In4Sc3Ti (I4/mmm, no. 139) / DFT (r2SCAN) (remark: doubtful: two programs disagree under PBEsol) / largest spin moment on one atom: 1.414 μB
CaMgS2 (P4/mmm, no. 123) / HSE06+BSE / refractive index at 589 nm with excitons: 2.548
stannite-type Cu2HgS4Sn, under biaxial strain of +1.5% in the (001) plane / hybrid DFT (HSE06) / volume: 21.8 Å³/atom
O4SiTi (C2221, no. 20) / DFT (r2SCAN) / volume: 20.5 Å³/atom
HgMn3Te4 (Pm, no. 6) / DFT-PBEsol (remark: not the ground state) / volume: 31.2 Å³/atom
K2Mg2PAs (P4mm) / mBEEF / formation energy: -0.80 eV/atom
PdFeOTe (P4/nmm) / PBEsol+SOC / magnetic moment: 0.77 μB/atom
O6TiV3 (R3, no. 146) / DFT (r2SCAN) / density: 4.840 g/cm³ / mean distance to the nearest neighbour: 1.963 Å / lattice constant a: 5.013 Å / lattice constant c: 14.03 Å / mean distance from V to its 6 nearest neighbours: 2.038 Å / mean distance from Ti to its 6 nearest neighbours: 2.004 Å
CuFePd2 (P4/mmm, no. 123), -0.75% strain applied along the [001] axis / MACE-MPA-0 (machine-learned potential) / lowest optical phonon at the zone centre (negative if imaginary): 104.3 cm⁻¹
Cu3Nb (P63/mmc, no. 194) / DFT (r2SCAN) / formation energy: 0.16 eV/atom
Sb4Se4TeS (P2/m), -1.5% biaxial strain in the (001) plane / HISS / calculated smallest direct gap: 0.547 eV
SSn (Pnma, no. 62), -1.2% strain applied along the [001] axis / DFT-PBEsol / lattice constant a: 11.16 Å / lattice constant b: 4.003 Å / lattice constant c: 4.171 Å / density: 5.374 g/cm³ / mean distance to the nearest neighbour: 2.621 Å / shortest distance from S to its first shell of neighbours: 2.621 Å [measured: SSn (Pnma): a = 11.19, b = 3.98, c = 4.33 Å (295 K, synchrotron powder XRD, on the paper's own axes); unstrained SSn (Pnma): density = 5.08 g/cm³ (288 to 298 K)]
Co2Ge2Si (P-3m1, no. 164) / BLYP / density of states within about 0.2 eV of the Fermi level: 0.603 states/eV per atom
FRuS (P3m1, no. 156) / hybrid DFT (HSE06) / largest spin moment on one atom: 0.626 μB
S3Se3TiZr2 (P1, no. 1) / r2SCAN+D3(BJ) (remark: doubtful) / electron effective mass: 0.58 m_e
Ga3Mg (Pm-3m, no. 221) / SCAN / volume: 17.3 Å³/atom
HgMg4Se4Te (Imm2, no. 44) / DFT-PBEsol (remark: without LO-TO splitting) / highest zone-center phonon: 306 cm-1
TaNbSb2O10 (Amm2) / SevenNet-0 (machine-learned potential) / lowest optical phonon at the zone centre (negative if imaginary): 64.41 cm⁻¹
AgSn2Te3 (Immm, no. 71), +2% strain applied along the [010] axis / HSE03 / density of states within about 0.2 eV of the Fermi level: 0.366 states/eV per atom / energy relative to the unstrained cell: 2.734 meV/atom / uniaxial stress, positive in tension: 1.549 GPa
Al4MgSr (P6/mmm, no. 191) / rVV10 / volume: 22.5 Å³/atom
HfMo3NbTa (Cmm2, no. 35) / DFT (r2SCAN) / formation energy: -0.01 eV/atom
MgZnO2 (P-6m2), +2.4% uniaxial strain along [1-100], other dimensions held / PET-MAD-S 1.6 (machine-learned potential) / energy relative to the unstrained cell: 3.768 meV/atom / uniaxial stress, positive in tension: 4.535 GPa
Cd4GeO8Si (F-43m, no. 216) / MACE-MPA-0 (machine-learned potential) (remark: without LO-TO splitting) / highest zone-center phonon: 734 cm-1
AsGa2In2P3 (R3m, no. 160), P = 0.5 GPa / DFT-PBEsol / lowest optical phonon at the zone centre (negative if imaginary): 39.87 cm⁻¹
OZn (P42/mnm, no. 136), +2.4% strain applied along the [001] axis / DFT (r2SCAN) / lattice constant a: 5.463 Å / lattice constant c: 3.330 Å / density: 5.439 g/cm³ / mean distance to the nearest neighbour: 1.948 Å / shortest distance from Zn to its first shell of neighbours: 1.948 Å / longest distance from Zn to its first shell of neighbours: 2.017 Å [measured: unstrained OZn (zincite, P63mc): density = 5.606 g/cm³]
NbSi2Zr (P21/m, no. 11) / hybrid DFT (HSE06) / density of states within about 0.2 eV of the Fermi level: 0.365 states/eV per atom
Ba2CdF6 (Immm, no. 71) / PBE0 / calculated smallest direct gap: 7.607 eV
La2O3Y (P-3m1, no. 164) / hybrid DFT (HSE06) (remark: without LO-TO splitting) / highest zone-center phonon: 387 cm-1
BiInS3 (Cmc21) / MACE-MPA-0+D3(BJ) (machine-learned potential) / formation energy: -0.55 eV/atom
CoO6Pt3 (Cmmm, no. 65) / SevenNet-0 (machine-learned potential) (remark: not the ground state) / volume: 11.6 Å³/atom
Ba3Bi2O8 (R-3m, no. 166) / DFT-PBEsol / lowest optical phonon at the zone centre (negative if imaginary): -90.16 cm⁻¹ / mean electronic relative permittivity: 4.638 / long-wavelength refractive index (mean over directions): 2.154
Rb3AgTe (P63/m) / DFT-PBEsol / calculated band gap: 0.00 eV